When Ti2Se2STe (space group P3m1, trigonal) (P = 2 GPa) is calculated with LDA, the N(E_F) is 0.573 states/eV per atom.
We ran PBEsol on Sr2NbTiO6 (strontium niobium titanium oxide) (space group P4/mmm, tetragonal) (P = 12 GPa) and found that its N(E_F) is 0.191 states/eV per atom.
We ran PBE on the Ir-Rh compound IrRh3 (space group P-6m2, hexagonal) and found that its N(E_F) is 1.286 states/eV per atom.
We ran PBEsol on the V-Cu-Sn compound V3Cu3Sn2 (space group P-6m2, hexagonal) (at the lattice parameters of Mn3Cu3Sn2) and found that its N(E_F) is 0.766 states/eV per atom.
We ran PBE on Mg3Ag (space group P63/mmc) (remark: doubtful: the k-mesh, or the interpolation on it, may be too coarse) and found that its N(E_F) is 0.278 states/eV per atom.
We ran PBE on TaMoC2 (tantalum molybdenum carbide) (space group R-3m, rhombohedral) and found that its N(E_F) is 0.434 states/eV per atom and its Fermi velocity averaged over the Fermi surface is 6.148 10⁵ m/s.
When ditantalum silicide (space group I4/mcm, tetragonal) (ε_biax = +2% in the (100) plane, all other strains zero) is calculated with LDA, the N(E_F) is 0.543 states/eV per atom, the strain energy E_s is 19.45 meV/atom and the average in-plane stress (tensile positive) is 9.555 GPa.
When Zn6PAs3 (space group R-3m, rhombohedral) is calculated with LDA, the N(E_F) is 0.176 states/eV per atom.
When NbSnS2Se2 (space group P-6m2) (at 6 GPa) is calculated with optB88-vdW, the N(E_F) is 0.443 states/eV per atom.
When PtNiSi2 (platinum nickel silicide) (space group Pmc2_1, orthorhombic) (-0.75% biaxial strain parallel to (001)) is calculated with PBE, the N(E_F) is 0.235 states/eV per atom, the strain energy E_s is 1.433 meV/atom and the average in-plane stress (tensile positive) is -2.264 GPa.
When Pb3Ge5 (lead germanide) (space group Cm, monoclinic) is calculated with RPBE, the N(E_F) is 0.196 states/eV per atom.
When the Lu-Sc-Ag compound Lu3ScAg4 (space group Im-3m, cubic) (at the lattice parameters of ScCd3Ag4) is calculated with vdW-DF2, the N(E_F) is 0.624 states/eV per atom.
When NbV3C4 (niobium vanadium carbide) (space group Pm-3m, cubic) is calculated with rev-vdW-DF2, the N(E_F) is 0.566 states/eV per atom.
When Sr2IrNiO6 (strontium iridium nickel oxide) (space group I4/m, tetragonal) (P = 12 GPa) is calculated with optB88-vdW, the N(E_F) is 0.464 states/eV per atom, the spin polarization near the Fermi level is 24.27 % and the largest on-site spin moment is 1.537 μ_B.
When rock-salt hafnium(III) nitride (space group Fm-3m, cubic) is calculated with AM05, the N(E_F) is 0.300 states/eV per atom, the Fermi velocity averaged over the Fermi surface is 11.08 10⁵ m/s, the Voigt–Reuss–Hill shear modulus is 173.9 GPa, the aggregate Young's modulus Y (VRH) is 435.7 GPa, the elastic constant C11 is 659.6 GPa and the elastic constant C12 is 110.5 GPa. In the lab, HfN (Fm-3m) shows a shear modulus of 174 GPa (rock salt), a Young's modulus of 530 GPa (fcc), a C11 of 679 GPa (295 K, neutron scattering) and a C12 of 119 GPa (rock salt).
We ran vdW-DF2 on MgCoO2 (magnesium cobalt oxide) (space group R-3m, rhombohedral) (P = 6 GPa) and found that its N(E_F) is 0.685 states/eV per atom, its Fermi velocity averaged over the Fermi surface is 1.271 10⁵ m/s, its spin polarization near the Fermi level is -100 % and its largest on-site spin moment is 2.563 μ_B.
When Fe2Cu2InAl (space group P-6m2) (at 5 GPa) is calculated with WC, the N(E_F) is 1.000 states/eV per atom, the spin polarization near the Fermi level is -64.96 % and the largest on-site spin moment is 2.167 μ_B.
We ran WC on Ca2TiMoO6 (calcium titanium molybdenum oxide) (space group P4/mmm, tetragonal) and found that its N(E_F) is 0.235 states/eV per atom.
We ran WC on BaCaMn2O6 (barium calcium manganese oxide) (space group P4/mmm, tetragonal) (remark: not the ground state) and found that its N(E_F) is 0.265 states/eV per atom, its spin polarization near the Fermi level is 99.18 % and its largest on-site spin moment is 2.623 μ_B.
When NbMoSe2S2 (space group P3m1, trigonal) is calculated with r2SCAN+rVV10, the N(E_F) is 0.474 states/eV per atom.
When GeSnC (space group P3m1, trigonal) is calculated with PBEsol, the N(E_F) is 0.321 states/eV per atom.
We ran PBEsol on AsGa2AlSb4 (space group P-4m2, tetragonal) and found that its N(E_F) is 0.153 states/eV per atom.
We ran PBE on TiAl3O6 (titanium aluminum oxide) (space group R3, rhombohedral) and found that its N(E_F) is 0.514 states/eV per atom, its spin polarization near the Fermi level is 100 % and its largest on-site spin moment is 0.854 μ_B.
When PbGe (lead germanide) (space group P6_3/mmc, hexagonal) (P = 4.5 GPa) is calculated with PBE, the N(E_F) is 0.527 states/eV per atom.